Calculated properties

With PBE+SOC, we obtain for ordered WGe₀.₅Si₁.₅ (Amm2) ((100) plane strained biaxially by +3%) a density of states within about 0.2 eV of the Fermi level of 0.158 states/eV per atom.

With PBE+D3, we obtain for B3 AlAs ((001) biaxial strain, ε∥ = -3%, ε⊥ = 0) a lowest optical phonon at the zone centre (negative if imaginary) of 380.9 cm⁻¹.

Experiment gives unstrained W0.5Mo0.5S2 (alloy, P63/mmc) a band gap of 1.4 eV (photoluminescence at ambient conditions). Calculations on ordered W₀.₅Mo₀.₅S₂ (P6̄m2) ((0001) biaxial strain, ε∥ = +1.5%, ε⊥ = 0) with LDA yield a calculated band gap of 0.7 eV.

Calculations on Al₃NPAs (P3m1) (+1.5% axial strain in the [0001] direction) with vdW-DF-cx yield an energy relative to the unstrained cell of 1.993 meV/atom and a uniaxial stress, positive in tension of 2.521 GPa.

With LDA, we obtain for Bi₂Te (P3̄m1) (cell parameters taken from Sb₂Te) a mean distance to the nearest neighbour of 3.017 Å and a mean distance from the Bi site to its first shell of neighbours of 3.033 Å.

With SevenNet-0 (machine-learned potential), we obtain for Li3PO4 (I4/mmm) a bulk modulus of 95 GPa.

With PBEsol, we obtain for Ni₃CoGe₂Si₂ (Pm) (+1.5% axial strain in the [010] direction) a longest distance from Co to its first shell of neighbours of 2.829 Å and a mean transverse strain of -0.679 %.

As measured, unstrained NbO2 (I41/a) has a volume of 11.69 Å³/atom (diffraction). With PBE, we obtain for NbO₂ (C2/m) (-1.5% axial strain in the [001] direction) a volume of 14 Å³/atom.